Calculated properties

Task: estimate the r2SCAN result for Na2BaCuV2O8 in C2/c.
Answer: V/N 13.3 Å3/atom
Measurements on it find a volume of 13.44 Å³/atom (diffraction).

Task: estimate the PBEsol result for orthorhombic Au$_3$LaSr in Cmcm, orthorhombic.
Answer: calculated E$_{gap}$ 0.00 eV

Q: What does r2SCAN give for the (211) surface of Y2Ni2Ga7Ge in Amm2 (no spin)?
A: The surface energy is 0.99 J/m^2.

Q: What does r2SCAN+rVV10 give for the (20-1) surface of SbI in C2/m?
A: The surface energy is 0.18 J/m^2.

Q: What does r2SCAN give for orthorhombic CaMg$_2$Pd in Cmcm, orthorhombic?
A: The shear modulus of elasticity is 19 GPa and the Young modulus is 51 GPa.

Task: estimate the r2SCAN+rVV10 result for the (001) surface of MgCd2ZnTe4 in I-4.
Answer: surface energy 0.55 J/m^2

Q: What does r2SCAN give for orthorhombic AgRh$_2$Zn$_3$ in Cmmm, orthorhombic?
A: The magnetic moment per atom is 0.00 μ_B/atom.

Task: estimate the HSE06 result for Ruddlesden-Popper Fe$_2$O$_6$Sr$_3$.
Answer: K$_{HSE06}$ 120 GPa, shear modulus (HSE06) 59 GPa and HSE06 Young's modulus 153 GPa

Task: estimate the r2SCAN+rVV10 result for orthorhombic As$_3$KSn$_3$ in Pnma, orthorhombic.
Answer: magnetic moment per atom 0.00 μ_B/atom

Q: What does r2SCAN+rVV10 give for trigonal Cl$_3$Cr$_3$I$_4$Se in P3m1, trigonal?
A: The maximum local magnetic moment is 2.86 μ_B, the saturation magnetisation μ_0M_s is 0.34 T and the magnetic energy difference ΔE = E$_{other}$ − E$_{FM}$ (lowest-energy other order) is 2 meV per magnetic atom.

Q: What does r2SCAN give for orthorhombic LaPtY$_2$ in Pnma, orthorhombic?
A: The crystal density is 7.15 g/cc, the E$_{compound}$ − E$_{competing}$ phases is 23 meV/atom, the cohesion energy is 5.19 eV atom⁻¹ and the density of states at the Fermi energy is 0.80 per eV per atom.

Task: estimate the r2SCAN result for Ca3BN3 in P4/mmm.
Answer: crystal density 2.82 g/cc, E$_{compound}$ − E$_{competing}$ phases -52 meV/atom and cohesion energy 5.10 eV atom⁻¹

Q: What does r2SCAN+U give for orthorhombic neodymium orthochromite in Pnma, orthorhombic (remark: 4f moments left out)?
A: The maximum local magnetic moment is 2.38 μ_B, the saturation magnetisation μ_0M_s is 0.00 T and the magnetic energy difference ΔE = E$_{other}$ − E$_{FM}$ (lowest-energy other order) is -46 meV per magnetic atom.
Experimentally, NdCrO3 (Pnma) has an ordered moment of 2.6 μB (orthorhombic perovskite, for Cr, neutron diffraction).

Task: estimate the HSE06 result for tetragonal CdCuGaS$_3$ in I$\bar{4}$2d, tetragonal.
Answer: calculated E$_{gap}$ 1.90 eV

Task: estimate the r2SCAN result for tetragonal BaLa$_2$N$_6$Ta$_2$ in I4/mmm, tetragonal.
Answer: crystal density 8.05 g/cc, E$_{compound}$ − E$_{competing}$ phases 25 meV/atom, cohesion energy 6.45 eV atom⁻¹ and density of states at the Fermi energy 0.04 per eV per atom

Q: What does r2SCAN+U give for orthorhombic copper chromate in Cmcm, orthorhombic?
A: The crystal density is 4.23 g/cc and the E$_{compound}$ − E$_{competing}$ phases is -36 meV/atom.

Q: What does r2SCAN give for Ti4SiC2 in Cmcm?
A: The bulk elastic modulus is 189 GPa.

Task: estimate the r2SCAN result for Cu2Al2Te3S in C2.
Answer: crystal density 4.98 g/cc, E$_{compound}$ − E$_{competing}$ phases 34 meV/atom and cohesion energy 3.62 eV atom⁻¹

Task: estimate the DFT (r2SCAN) result for monoclinic nickel(II) tungstate in P2/c, monoclinic (start: r²SCAN).
Answer: E$_g$ (r2SCAN starting point of G0W0) 2.23 eV

Q: What does r2SCAN give for full-Heusler Co$_2$MnSb(210)?
A: The surface energy is 1.82 J/m^2.

Q: What does HSE06 with spin-orbit coupling give for monoclinic As$_3$SbSn$_2$Zn$_2$ in C2, monoclinic?
A: The calculated E$_{gap}$ is 0.39 eV.

Task: estimate the the RPA on the bulk modulus (on r2SCAN's orbitals) result for scheelite strontium tungsten oxide in I4$_1$/a, tetragonal.
Answer: RPA bulk modulus 70.1 GPa
When it is measured, the bulk modulus is 64 GPa.

Q: What does r2SCAN+U give for Ruddlesden-Popper Sr3Cr2O7 in I4/mmm?
A: The shear modulus of elasticity is 82 GPa and the Young modulus is 207 GPa.

Task: estimate the r2SCAN result for monoclinic Cu$_2$Ga$_4$Hf$_3$ in Cm, monoclinic.
Answer: bulk elastic modulus 137 GPa

Q: What does r2SCAN give for orthorhombic Ba$_2$O$_7$Ru$_2$ in Ima2, orthorhombic?
A: The crystal density is 6.31 g/cc, the E$_{compound}$ − E$_{competing}$ phases is 91 meV/atom and the cohesion energy is 5.18 eV atom⁻¹.

Q: What does r2SCAN+U give for rhombohedral O$_{12}$SnV$_6$ in R$\bar{3}$, rhombohedral (remark: not an altermagnet)?
A: The degree of spin polarisation of a current flowing in the best direction is 0.00 %, the maximum altermagnetic spin splitting is 0.00 eV and the average altermagnetic spin splitting is 0.000 eV.

Q: What does HSE06 give for monoclinic BaI$_2$·2H$_2$O in C2/c, monoclinic?
A: The calculated direct gap E$_g$^dir is 4.84 eV.

Task: estimate the PBEsol result for tetragonal H$_5$Li$_4$Ru(001) in I4/m, tetragonal.
Answer: work function φ 3.02 eV

Task: estimate the the RPA on formation and cohesion (on r2SCAN's orbitals) result for orthorhombic Ce$_2$InRu$_2$ in Cmmm, orthorhombic (remark: from fcc In).
Answer: formation energy from exact exchange plus RPA correlation (EXX+RPA) -0.402 eV atom⁻¹

Q: What does vdW-DF3-opt2 give for 1T-zirconium(IV) selenide?
A: The crystal density is 5.54 g/cc and the E$_{compound}$ − E$_{competing}$ phases is -85 meV/atom.
In the lab, ZrSe2 (P-3m1) shows a density of 5.48 g/cm³ (hexagonal).

Task: estimate the HSE06 result for FeAs2 in Pnnm.
Answer: calculated E$_{gap}$ 1.31 eV
In the lab, it shows a band gap of 0.2 eV (marcasite/loellingite type, 300 to 550 K, thermal gap, from slope Eg/2kT, resistivity vs temperature).

Q: What does r2SCAN+DMFT at 600 K with U = 7.1 eV, J = 0.4 eV and a fixed double counting, paramagnetic give for FeGaGe in Fddd (u: 7.1, j: 0.4, double counting: fixed, bands: r2scan, kelvin: 600)?
A: The DMFT bandgap E$_g$ in the PM phase is 0.0 eV, the max. long-lived local moment m$_z$ (DMFT, PM phase) is 0.52 μ_B and the maximum DMFT instantaneous local moment √⟨m_z²⟩ is 1.65 μ_B.